Computed values

[PET-OMat-S (machine-learned potential)] Co-Pd compound Co6Pd [C2/m, #12], -2.4% (001) biaxial strain: energy relative to the unstrained structure = 11.51 meV per atom, ⟨σ∥⟩ (tension positive) = -6.835 GPa
[LDA] MgPb3O4 [I4mm]: hole effective mass mh* harmonically averaged over directions = 2.071 m_e
[PBEsol] Ba3ZrTi2O9 (barium zirconium titanium oxide) [Pmm2, #25], +2% uniaxial strain parallel to [001]: volume per atom = 13.6 Å^3/atom
[PBEsol] Sc2InAlN4 (scandium indium aluminum nitride) [I-4m2, #119], -0.8% (100) biaxial strain: calculated direct band gap = 1.471 eV
[LDA] FeCoB2 [P21/m]: net magnetic moment μ = 0.27 Bohr magnetons per atom
[PBEsol] ZrSiC2 [R3m], +2.4% biaxial strain in the (0001) plane (remark: doubtful): low-frequency dielectric constant = 20.1
[PBE+D3(BJ)] Ge, free-standing 2D crystal (remark: without LO-TO splitting): highest phonon wavenumber at q = 0 (without LO–TO splitting) = 327 cm-1
[PBEsol] ZrGe2SiO8 [C2], +1.5% biaxial strain in the (001) plane: first-shell Ge bond distance (max.) = 1.750 angstrom, strain along the (001) plane normal = 0.075 %
[PBE] TaBiS2Se2 [Cm, #8], -1.5% uniaxial strain parallel to [010]: density of states within about 0.2 eV of the Fermi energy = 0.294 states/eV per atom
[MACE-MPA-0 (machine-learned potential)] rock-salt HfC [Fm-3m, #225]: shear modulus (VRH average) = 205.0 GPa, isotropic Young's modulus in the Voigt–Reuss–Hill (VRH) scheme = 496.9 GPa, elastic modulus C11 = 570.0 GPa, elastic modulus C12 = 146.5 GPa, elastic modulus C44 = 200.6 GPa [experiment: shear modulus 179 GPa (rock salt), Young's modulus 420 GPa (rocksalt, 298 K), C11 500 GPa, C12 114 GPa (B1 NaCl, 298 K), C44 180 GPa (B1 NaCl, 298 K)]
[PET-OMat-S (machine-learned potential)] PtNiGe3 (platinum nickel germanide) [P3m1, #156]: minimum optical phonon frequency ω_min at the Γ point (imaginary modes negative) = 37.22 cm-1
[GW (G0W0 from PBE)] Sc2GaAlO6 (scandium gallium aluminum oxide) [P-6m2, #187]: calculated VBM–CBM gap = 5.15 eV
[PBE] Zn6S5Te [Cm, #8], -1% uniaxial strain parallel to [100]: first-shell Zn bond distance (max.) = 2.599 angstrom, strain averaged over the two transverse directions = 0.277 %
[PBE] TiWMoHfO8 [Pmmm, #47], -2% (100) biaxial strain: volume per atom = 11.6 Å^3/atom
[PBE] Sc3AlN4 (scandium aluminum nitride) [P4/mmm, #123]: shear modulus (VRH average) = 156.4 GPa, isotropic Young's modulus in the Voigt–Reuss–Hill (VRH) scheme = 373.0 GPa, elastic modulus C11 = 418.8 GPa, elastic modulus C12 = 61.65 GPa, elastic modulus C13 = 119.7 GPa, elastic modulus C33 = 381.4 GPa
[r2SCAN] 15R-ZnS: volume per atom = 19.5 Å^3/atom [experiment: volume 19.85 Å³/atom (15-layer polytype, diffraction)]
[BLYP] Pb2Zn2S3Se [P3m1]: electron band mass = 0.75 m_e
[PBE] cubic LaAlO3 [Pm-3m], +3.38% shear strain between [001] and [110]: electron band mass = 0.59 m_e
[PBEsol] InGaAl6N8 (indium gallium aluminum nitride) [C2/m, #12]: average of the 6 shortest interatomic distances from the In site = 2.163 angstrom
[PET-MAD-S 1.6 (machine-learned potential)] 3R-WS2 (remark: doubtful: it includes the strain energy of another functional's geometry): total energy with respect to the R-3m structure = -285.8 meV per atom
[PBE] Al5GaN6 [P31m] (remark: without LO-TO splitting): highest phonon wavenumber at q = 0 (without LO–TO splitting) = 706 cm-1
[LAK] Nb2CS MAX phase (remark: doubtful): density of states within about 0.2 eV of the Fermi energy = 0.416 states/eV per atom
[PET-OMat-S (machine-learned potential)] Co2NiFe [I4/mmm]: volume per atom = 11.0 Å^3/atom
[PBE+D3(BJ)] W2MoReS8 [P3m1], -2.4% biaxial strain in the (0001) plane: unit-cell parameter a = 3.073 angstrom, unit cell dimension c = 24.39 angstrom, density ρ = 7.547 g/cc, average nearest-neighbor distance ⟨dNN⟩ = 2.394 angstrom, shortest Mo nearest-neighbour distance = 2.385 angstrom, first-shell Mo bond distance (max.) = 2.386 angstrom
[PBE] Mg3SeTe2 [P63mc]: elastic modulus C13 = 25.43 GPa, elastic modulus C33 = 59.34 GPa, elastic modulus C44 = 11.46 GPa
[PBE+D3(BJ)] Ga3SeS2 [C2/m, #12], +0.8% (010) biaxial strain: hole effective mass mh* harmonically averaged over directions = 0.342 m_e, energy relative to the unstrained structure = 0.633 meV per atom, ⟨σ∥⟩ (tension positive) = 0.552 GPa
[PET-MAD-S 1.6 (machine-learned potential)] In2S (indium sulfide) [Pn-3m, #224]: minimum optical phonon frequency ω_min at the Γ point (imaginary modes negative) = -104.3 cm-1
[revTPSS] FeSrCO2 [P4/mmm, #123], -4.5% uniaxial strain parallel to [001]: density of states within about 0.2 eV of the Fermi energy = 0.319 states/eV per atom, spin polarization around the Fermi energy = -8.21 %, largest single-site spin moment (m_max) = 1.870 μ_B
[PBE] Mn2PAs [Pmc21, #26], +1.5% (001) biaxial strain: density of states within about 0.2 eV of the Fermi energy = 0.496 states/eV per atom, spin polarization around the Fermi energy = -51.50 %, largest single-site spin moment (m_max) = 1.758 μ_B, energy relative to the unstrained structure = 4.611 meV per atom, ⟨σ∥⟩ (tension positive) = 3.904 GPa
[LDA] FeCr2Se4 (iron chromium selenide) [C2/m, #12], +3% (010) biaxial strain: volume per atom = 15.4 Å^3/atom
[PBEsol+D3(BJ)] Li8S3O [Pm-3m] (remark: doubtful): hole effective mass mh* harmonically averaged over directions = 0.749 m_e
[r2SCAN+rVV10] CrReS6 [P4/m]: volume per atom = 19.2 Å^3/atom